Simulation summary

Formula, Space group, observed, Functional, Remark, Result
K3FeS4, "Fmm2, no. 42", -, DFT-PBE, -, largest atomic magnetic moment 2.07 μB; Js 0.00 T; energy of the lowest non-ferromagnetic order relative to the ferromagnetic state -28.8 meV per magnetic atom
Rb2O3(ClO4), "Amm2, no. 38", -, DFT (r2SCAN), the magnetic order is undecided, largest atomic magnetic moment 0.31 μB; Js 0.07 T; energy of the lowest non-ferromagnetic order relative to the ferromagnetic state 0.0 meV per magnetic atom
Cr2BeB2, P4/mbm, -, DFT (r2SCAN), -, largest atomic magnetic moment 0.97 μB; Js 0.57 T; absolute value of the spin polarization at EF 97 %; energy of the lowest non-ferromagnetic order relative to the ferromagnetic state 86 meV per magnetic atom
AcFeO3, "Imma, no. 74", -, hybrid DFT (HSE06), -, largest atomic magnetic moment 3.97 μB; Js 0.00 T; energy of the lowest non-ferromagnetic order relative to the ferromagnetic state -245 meV per magnetic atom
Ba3OsN3, P63/m, -, DFT (r2SCAN), -, largest atomic magnetic moment 0.50 μB; Js 0.00 T; energy of the lowest non-ferromagnetic order relative to the ferromagnetic state -52 meV per magnetic atom
Fe(OH)2, "P21, no. 4", "Fe(OH)2 (P-3m1): ordered moment 3.5 μB (for Fe, 10 K, neutron powder diffraction)", r2SCAN+U+rVV10, -, largest atomic magnetic moment 3.40 μB; Js 0.00 T; energy of the lowest non-ferromagnetic order relative to the ferromagnetic state -13 meV per magnetic atom
Mn2FeGe2, "Pnma, no. 62", -, DFT (r2SCAN), -, largest atomic magnetic moment 3.40 μB; Js 1.41 T; absolute value of the spin polarization at EF 38 %; energy of the lowest non-ferromagnetic order relative to the ferromagnetic state 33 meV per magnetic atom
Sr2Fe2W2O11, R32, -, r2SCAN+U, -, largest atomic magnetic moment 3.75 μB; Js 0.00 T; energy of the lowest non-ferromagnetic order relative to the ferromagnetic state -33 meV per magnetic atom